formula  space group  system  theory  remark  top optical phonon [cm-1]  expt.
SiO2  C2221  at 4 GPa  r2SCAN  without LO-TO splitting  1279  SiO2 (P42/mnm) at ambient pressure: highest zone-centre phonon = 966.2 cm⁻¹ (Raman)
In4NAs3  R3m, No. 160  -1.6% biaxial strain in the (0001) plane  PET-OMat-S (machine-learned potential)  without LO-TO splitting  466  -
Cs2AgPBr6  Fm-3m  -  SevenNet-l3i5 (machine-learned potential)  without LO-TO splitting  244  -
BaNiS3  P63/mmc, No. 194  -  PBEsol  without LO-TO splitting  360  -
Ti3Mo2  I4/mmm  -  PBEsol  without LO-TO splitting  277  -
ordered Zr0.5Ti0.5Te2  P2/m, No. 10  +2.4% biaxial strain in the (100) plane  LDA  without LO-TO splitting  244  -
PbO2  I41/amd, No. 141  -  PET-MAD-S 1.6 (machine-learned potential)  without LO-TO splitting  628  PbO2 (P42/mnm): highest zone-centre phonon = 653 cm⁻¹ (Raman)
ScTiCu4GaAl  P4/mmm, No. 123  -  PBEsol  without LO-TO splitting  323  -